DFT results

* ordered Cd0.5Hg0.5Se0.5Te0.5 [Pmm2, No. 25], sheared by +5.4% between the [001] and [010] axes: r2SCAN meta-GGA average distance from each atom to its closest neighbor 2.719 Å, shortest Cd–neighbor distance in the first coordination shell 2.682 Å, d_max from Cd to its first coordination shell 2.824 Å
* 2H-WTe2 [P63/mmc]: DFT-LDA calculated lowest direct bandgap 1.079 eV
* tetragonal HfO2, -1.2% equibiaxial strain in (001): DFT (PBEsol) cell volume per atom 10.6 Å3/atom; vs lab value: unstrained HfO2 (P21/c): volume 11.53 Å³/atom (diffraction)
* BaPbZr2O6 [Amm2, No. 38], -3% equibiaxial strain in (100): HSE06@PBE calculated band-gap energy 4.85 eV
* SnGeGaSb3Se8 [Pm, No. 6]: PBE+D3(BJ) formation energy from the elements -0.19 eV per atom
* BaCaNI [Pmm2, No. 25]: DFT (PBEsol) a-axis lattice constant 3.958 Å, unit cell dimension b 4.202 Å, c 7.805 Å, density ρ 4.072 g/cm^3, average distance from each atom to its closest neighbor 2.576 Å
* MgZn5O6 [R3, No. 146]: rigid-ion Morse (force field) VRH shear modulus G 37.44 GPa, polycrystalline Young's modulus (Hill) 103.4 GPa, C11 205.3 GPa, C12 135.5 GPa, C13 117.7 GPa, C33 166.7 GPa
* Ti3CoPd2Ge3 [Amm2, No. 38], +0.5% strain applied along the [100] axis: DFT (PBE) d_max from Pd to its first coordination shell 3.104 Å, average Poisson strain -0.186 %
* SnC5 [P3m1, No. 156]: PET-MAD-S 1.6 (machine-learned potential) formation energy from the elements 1.22 eV per atom
* ordered Ba0.5Ca0.5TiO3 [Fm-3m, No. 225], +0.75% equibiaxial strain in (111): r2SCAN+SOC strain-induced change in total energy 1.650 meV atom⁻¹, direction-averaged in-plane stress σ_ip (positive for tension) 2.865 GPa
* rhombohedral GeSe [R3m, No. 160]: DFT-LDA VRH shear modulus G 38.90 GPa, polycrystalline Young's modulus (Hill) 94.62 GPa, C11 129.7 GPa, C12 26.79 GPa, C13 34.88 GPa
* pyrite-type GeO2, constrained to the RuO2 lattice: DFT (PBEsol) K_0 182 GPa; vs lab value: unstrained GeO2 (P42/mnm): bulk modulus 259 GPa (single crystal, ultrasonics)
* 8H-SiC [P6_3mc, No. 186], biaxially strained by +1.5% in the (0001) plane, cell otherwise fixed: GFN1-xTB (tight binding) directionally averaged hole effective mass (harmonic mean) 0.883 m_e, strain-induced change in total energy 8.049 meV atom⁻¹, direction-averaged in-plane stress σ_ip (positive for tension) 7.371 GPa; vs lab value: SiC (6H, P63mc): hole mass 1 m_e (p-type, Hall measurements)
* ZnSnO3 [C2/m, No. 12], +4.5% strain applied along the [001] axis: PET-OMat-S (machine-learned potential) cell volume per atom 13.0 Å3/atom
* ordered Hf0.5Zr0.25Ti0.25O2 [C2/m, No. 12], -2.25% equibiaxial strain in (001): r2SCAN meta-GGA calculated lowest direct bandgap 3.028 eV
* ordered Ge0.25Si0.75 [R3m, No. 160], +1.2% equibiaxial strain in (0001): DFT (PBEsol) (remark: without LO-TO splitting) highest optical phonon frequency at Γ 478 cm^-1; vs lab value: Ge0.25Si0.75 (diamond-type random alloy, Fd-3m): highest zone-centre phonon 502 cm⁻¹ (film, 300 K, Raman scattering)